{"formula": "Li2AgAl", "sg": "No. 216", "xc": "DFT (r2SCAN)", "D(E) averaged from about 0.2 eV below to about 0.2 eV above E_F [states/eV per atom]": 0.306, "⟨v_F⟩ [10⁵ m/s]": 10.52}
{"formula": "alpha-SnO", "case": "-0.8% biaxial strain in the (001) plane", "xc": "DFT (LDA)", "D(E) averaged from about 0.2 eV below to about 0.2 eV above E_F [states/eV per atom]": 0.048}
{"formula": "FeV2NbO8", "sg": "No. 12", "xc": "PET-OMat-S (machine-learned potential)", "remark": "not the ground state", "softest optical mode frequency at q = 0 (negative if unstable) [cm^-1]": -125.7}
{"formula": "LiAlS2", "sg": "No. 160", "case": "on the lattice of LiAlSe2", "xc": "DFT (PBEsol)", "remark": "doubtful", "orientationally averaged effective hole mass (harmonic average) [m0]": 1.017}
{"formula": "BeZnSe2", "sg": "No. 156", "case": "+3% shear strain between [0001] and [11-20]", "xc": "DFT (PBE)", "softest optical mode frequency at q = 0 (negative if unstable) [cm^-1]": 72.11}
{"formula": "TiNbO4", "sg": "Pmn21", "xc": "DFT (PBE)", "formation energy [eV per atom]": -2.78}
{"formula": "Ga2AlP3", "sg": "No. 119", "case": "+1% uniaxial strain along [100]", "xc": "GW (G₀W₀@PBEsol)", "calculated bandgap [eV]": 2.09}
{"formula": "InAl2NP2", "sg": "No. 156", "xc": "DFT (PBE)", "K_0 [GPa]": 85}
{"formula": "Hf3Ti4N7", "sg": "No. 166", "case": "+1.6% biaxial strain in the (0001) plane", "xc": "DFT (PBE)", "out-of-plane strain normal to (0001) [%]": -1.236}
{"formula": "Li8WO6", "sg": "No. 148", "case": "-1.5% biaxial strain in the (0001) plane", "xc": "DFT (PBEsol)", "atomic volume [Å^3/atom]": 8.3}
{"formula": "ordered K0.5Li0.5Ta0.5Nb0.5O3", "sg": "No. 146", "xc": "HSE06@PBE", "calculated bandgap [eV]": 4.58}
{"formula": "ordered Ge0.375Si0.625", "sg": "No. 8", "case": "at 6 GPa", "xc": "DFT (r2SCAN)", "atomic volume [Å^3/atom]": 19.8}
{"formula": "PrOCl", "sg": "No. 129", "case": "+3% biaxial strain in the (001) plane, other dimensions held", "xc": "SevenNet-0 (machine-learned potential)", "strain energy per atom [meV per atom]": 17.77, "mean biaxial stress (tension positive) [GPa]": 4.588}
{"formula": "CrMnB8", "sg": "C2/m", "case": "+1.5% biaxial strain in the (001) plane, other dimensions held", "xc": "DFT (PBEsol)", "calculated bandgap [eV]": 0.00}
{"formula": "KTiPCl", "sg": "No. 160", "case": "-1.5% uniaxial strain along [0001]", "xc": "DFT (PBEsol)", "D(E) averaged from about 0.2 eV below to about 0.2 eV above E_F [states/eV per atom]": 0.481, "⟨v_F⟩ [10⁵ m/s]": 0.984, "spin polarization around the Fermi energy [%]": 86.20, "max. atomic spin moment m_s [μ_B]": 0.679, "strain energy per atom [meV per atom]": 1.218, "uniaxial stress (tension positive) [GPa]": -0.989}
{"formula": "AlB7N8", "sg": "No. 44", "xc": "SevenNet-0 (machine-learned potential)", "remark": "doubtful: it includes the strain energy of another functional's geometry", "formation energy [eV per atom]": -1.06}
{"formula": "NiAs-type NiBi", "sg": "No. 194", "case": "+1.6% biaxial strain in the (11-20) plane", "xc": "MACE-MPA-0 (machine-learned potential)", "strain energy per atom [meV per atom]": 4.143, "mean biaxial stress (tension positive) [GPa]": 2.032}
{"formula": "Ir2O3", "sg": "No. 62", "xc": "DFT (PBE)", "D(E) averaged from about 0.4 eV below to about 0.4 eV above E_F [states/eV per atom]": 0.868}
{"formula": "Al7N2P3As2", "sg": "No. 8", "xc": "SevenNet-0 (machine-learned potential)", "K_0 [GPa]": 96}
{"formula": "PbCdS2", "sg": "P3m1", "xc": "DFT (r2SCAN)", "density ρ [g/cm3]": 5.318, "mean nearest-neighbour (NN) spacing [angstrom]": 2.617, "unit cell dimension a [angstrom]": 4.197, "unit-cell edge length c [angstrom]": 7.854, "average distance from the S site to the atoms in its nearest-neighbour shell [angstrom]": 2.649}
{"formula": "cubic CdS", "sg": "No. 216", "expt.": "volume = 24.81 Å³/atom (diffraction)", "xc": "Stillinger-Weber (force field)", "atomic volume [Å^3/atom]": 24.8}
{"formula": "MnOBr", "case": "sheet", "xc": "DFT (LDA)", "D(E) averaged from about 0.2 eV below to about 0.2 eV above E_F [states/eV per atom]": 0.388, "spin polarization around the Fermi energy [%]": 92.38, "max. atomic spin moment m_s [μ_B]": 3.608}
{"formula": "GeBi2Te4", "case": "sheet, +3% biaxial strain in its plane", "xc": "hybrid DFT (HSE06)", "remark": "doubtful: the step to a band edge, which was taken from another method's bands, may not hold here", "calculated bandgap [eV]": 0.34}
{"formula": "Zr3W3Al2C4", "sg": "No. 156", "xc": "DFT (PBEsol)", "D(E) averaged from about 0.4 eV below to about 0.4 eV above E_F [states/eV per atom]": 0.420}